y-yttrium disilicate; vdW-DF-cx; calculated bandgap energy 5.4 eV
zinc-blende GaAs (F-43m), +0.75% biaxial strain in the (001) plane; WC; calculated bandgap energy 0.0 eV; vs experimental value: unstrained GaAs (zincblende, F-43m): band gap 1.4 eV
ordered Ga0.5In0.5N (R-3m), biaxial ε∥ = -1.2%, (0001) plane; HSE06@PBE; calculated bandgap energy 1.7 eV; vs experimental value: Ga0.5In0.5N (alloy, wurtzite, P63mc): band gap 1.75 eV (film, 295 K, optical absorption)
ordered Mg0.25Zn0.75O (Pmm2), 5 GPa; HSE06@PBE; calculated bandgap energy 3.1 eV; vs experimental value: Mg0.25Zn0.75O (alloy, P63mc): band gap 3.83 eV (film, optical absorption)
cubic perovskite CsCdF3 (Pm-3m), +2.4% uniaxial strain along [001]; HSE06@PBE; calculated bandgap energy 5.2 eV
NbTaV2Si4 (Pmmm), at 16 GPa; r²SCAN; calculated bandgap energy 0.0 eV
Li2PdAl (F-43m); vdW-DF2; calculated bandgap energy 0.0 eV
1T-chromium ditelluride; rSCAN; calculated bandgap energy 0.0 eV